Calculated properties

Fe2Ti2O7 in Cm / r2SCAN+U / formation enthalpy: -2.55 eV/atom
FeHfO₃ in Cmcm / r2SCAN+U / formation enthalpy: -2.86 eV/atom
CsLiF₂ in I4̄2d / r2SCAN+rVV10 / formation enthalpy: -3.01 eV/atom
Na₂YScO₄ in I4̄m2 / r2SCAN meta-GGA / formation enthalpy: -3.03 eV/atom
Cs4Au6S5 in P31m / DFT (PBE) / formation enthalpy: -0.71 eV/atom
YAcOs₄P₄ in P4/mmm / r2SCAN meta-GGA / formation enthalpy: -0.85 eV/atom
GdPt₂ in I4₁/amd / r2SCAN meta-GGA / formation enthalpy: -1.00 eV/atom; vs measured: GdPt2 (Fd-3m): formation enthalpy -299.9 kJ/mol (powder, direct synthesis calorimetry)
Lu₅Ir₃ in P6₃/mcm / DFT (PBE) / formation enthalpy: -0.80 eV/atom
NiGaVO₅ in C2/c / r2SCAN+U / formation enthalpy: -2.00 eV/atom
UNi₄Si in Cmmm / r2SCAN meta-GGA / formation enthalpy: -0.48 eV/atom
cubic boron monoarsenide / r2SCAN+rVV10 / formation enthalpy: -0.12 eV/atom
Mn₂Ru in Pnma / r2SCAN meta-GGA / formation enthalpy: -0.13 eV/atom
FeWCl₆ in Cm / r2SCAN+U+rVV10 / formation enthalpy: -1.03 eV/atom
K₃NCl₆ in C2/m / r2SCAN meta-GGA / formation enthalpy: -1.38 eV/atom
Ag₂HgSnS₄ in P2/m / r2SCAN+rVV10 / formation enthalpy: -0.25 eV/atom
Li₂SiS₃ in P4₂/mnm / r2SCAN meta-GGA / formation enthalpy: -1.20 eV/atom
NiRhP in P4/nmm / r2SCAN meta-GGA / formation enthalpy: -0.71 eV/atom
NpRuZn in Imma / DFT (PBE) / formation enthalpy: -0.10 eV/atom
Sr3ZnCoO6 in R-3c / r2SCAN meta-GGA / formation enthalpy: -2.33 eV/atom
Mg(OH)₂·H₂O in Pc / r2SCAN+rVV10 / formation enthalpy: -1.56 eV/atom
Cs₁₆Lu₅Al₁₁O₃₂ in P1 / HSE06 hybrid DFT / formation enthalpy: -2.57 eV/atom
LiCu₂VO₄ in Pc / r2SCAN meta-GGA / formation enthalpy: -1.75 eV/atom
EuYON in P4/nmm / r2SCAN meta-GGA / formation enthalpy: -2.48 eV/atom
Al₂O₂ClF in P2₁/m / r2SCAN meta-GGA / formation enthalpy: -3.08 eV/atom